{"formula": "GaOF", "sg": "#160", "case": "at 6 GPa", "xc": "r2SCAN+D3(BJ)", "mean atomic volume [Å³ per atom]": 10.4}
{"formula": "W2TiMoSi4", "sg": "#6", "xc": "DFT (PBEsol)", "remark": "without LO-TO splitting", "ω_max(Γ) [1/cm]": 460}
{"formula": "Ba3SrGe2S8", "sg": "#6", "xc": "SG4", "mean atomic volume [Å³ per atom]": 26.1}
{"formula": "Pt6AuBi", "sg": "Fm-3m", "xc": "AM05", "remark": "doubtful: it includes the strain energy of another functional's geometry", "formation enthalpy [eV/atom]": 0.04}
{"formula": "BaSnZr2O6", "sg": "#44", "xc": "HSE12", "calculated band gap [eV]": 3.96}
{"formula": "In3GaP3As", "sg": "#6", "case": "at 2 GPa", "xc": "rMS-RPBEl", "mean atomic volume [Å³ per atom]": 24.7}
{"formula": "Hf2H4Se3S", "sg": "#8", "xc": "SevenNet-0+D3(BJ) (machine-learned potential)", "remark": "doubtful: it relaxed to a cell whose proportions differ from the given one's by over 8%", "Debye temperature from elastic wave velocities [K]": 226.6}
{"formula": "CaAuAs", "sg": "#186", "xc": "BEEF-vdW", "Hill-averaged shear modulus GH [GPa]": 23.79, "Hill Young's modulus EH [GPa]": 62.11, "elastic modulus C11 [GPa]": 120.9, "elastic modulus C12 [GPa]": 74.16, "elastic modulus C13 [GPa]": 17.78, "elastic modulus C33 [GPa]": 66.17}
{"formula": "MgZrN2", "sg": "Pnma", "xc": "DFT (PBEsol)", "calculated minimum direct energy gap [eV]": 1.364}
{"formula": "ScZrZn2", "sg": "#123", "xc": "r2SCAN+SOC", "density of states within about 0.2 eV of the Fermi energy [states/eV per atom]": 0.798, "avg. Fermi velocity vF [10⁵ m/s]": 2.716}
{"formula": "Y2ZrNiCu2Al3", "sg": "#38", "xc": "DFT (PBEsol)", "electron-phonon resistivity at 300 K [μΩ·cm]": 67.4}
{"formula": "full-Heusler MnNi2Sb", "xc": "HSE06 hybrid DFT", "formation enthalpy [eV/atom]": -0.33}
{"formula": "VP2", "sg": "#12", "case": "-1.6% uniaxial deformation along [001]", "xc": "PET-MAD-S 1.6 (machine-learned potential)", "strain energy [meV atom⁻¹]": 3.126, "uniaxial stress (tension positive) [GPa]": -4.597}
{"formula": "Nb7Au", "sg": "#123", "case": "at 16 GPa", "xc": "HSE06 hybrid DFT", "calculated band gap [eV]": 0.00}
{"formula": "CsRbPb2Cl6", "sg": "#31", "xc": "PET-OMat-S+D3(BJ) (machine-learned potential)", "bulk modulus B [GPa]": 18}
{"formula": "CaC2-III", "sg": "#12", "xc": "HSEsol", "calculated minimum direct energy gap [eV]": 4.049}
{"formula": "K2Ag2ThS4", "sg": "#12", "case": "+0.8% uniaxial deformation along [100]", "xc": "DFT (PBEsol)", "mean atomic volume [Å³ per atom]": 24.4}
{"formula": "BeMg3Se2Te2", "sg": "#25", "xc": "HSE12s", "lowest optical-branch frequency at the BZ center (negative for an imaginary mode) [1/cm]": 43.61}
{"formula": "NaIn2I3", "sg": "#71", "xc": "SCAN+rVV10", "formation enthalpy [eV/atom]": -0.96}
{"formula": "Ag2HgGeTe2S2", "sg": "#5", "xc": "DFT (PBEsol)", "maximum zone-centre phonon frequency ω_max of the modelled cell [1/cm]": 345.6, "ΔH_mix relative to Ag2HgGeS4 (I-42m) and Ag2HgGeTe4 (I-42m) [meV atom⁻¹]": 10.69}
{"formula": "InGa2PAs2", "sg": "#44", "xc": "r2SCAN+D3(BJ)", "remark": "doubtful: it includes the strain energy of another functional's geometry", "formation enthalpy [eV/atom]": -0.41}
{"formula": "LaAgInGa2", "sg": "#44", "xc": "HSE06 hybrid DFT", "mean atomic volume [Å³ per atom]": 22.4}
{"formula": "Z-phase TaCrN", "sg": "P4/nmm", "xc": "SCAN", "formation enthalpy [eV/atom]": -0.87}
{"formula": "LiNbO3", "sg": "#99", "experiment": "LiNbO3 (R3c): volume 10.62 Å³/atom (293 K, diffraction)", "xc": "DFT (PBEsol)", "mean atomic volume [Å³ per atom]": 12.4}
{"formula": "TiNi2Al3", "sg": "#164", "xc": "PBEsol+DMFT", "maximum long-time d-shell magnetic moment in the paramagnetic phase [Bohr magnetons]": 0.151, "max. d-shell μ_inst [Bohr magnetons]": 1.650, "mass enhancement m*/m": 1.189}
{"formula": "Li4CuNBrCl", "sg": "Imm2", "case": "+1% biaxial strain in the (010) plane, other dimensions held", "xc": "DFT (PBEsol)", "remark": "without LO-TO splitting", "ω_max(Γ) [1/cm]": 742}
{"formula": "MgCd3SeTe3", "sg": "#25", "xc": "DFT (PBEsol)", "harmonic mean of the directional hole effective masses [m_0]": 0.205, "Hill-averaged shear modulus GH [GPa]": 13.89, "Hill Young's modulus EH [GPa]": 37.56, "νH": 0.352, "longitudinal sound velocity vl (polycrystalline) [km s⁻¹]": 3.382}
{"formula": "Ti2N2O", "sg": "#36", "xc": "DFT (PBEsol)", "mean atomic volume [Å³ per atom]": 16.2}
{"formula": "Be2SSe", "sg": "#115", "case": "-0.8% uniaxial deformation along [110]", "xc": "DFT (PBEsol)", "mean atomic volume [Å³ per atom]": 15.4}
{"formula": "Sn2Si2CGe3", "sg": "#8", "xc": "DFT-LDA", "mean atomic volume [Å³ per atom]": 20.5}
{"formula": "Mg2Sc2Zr", "sg": "#139", "xc": "DFT (PBEsol)", "mean atomic volume [Å³ per atom]": 22.8}
{"formula": "SnSi7", "sg": "R3", "xc": "MACE-MPA-0 (machine-learned potential)", "mean atomic volume [Å³ per atom]": 19.9}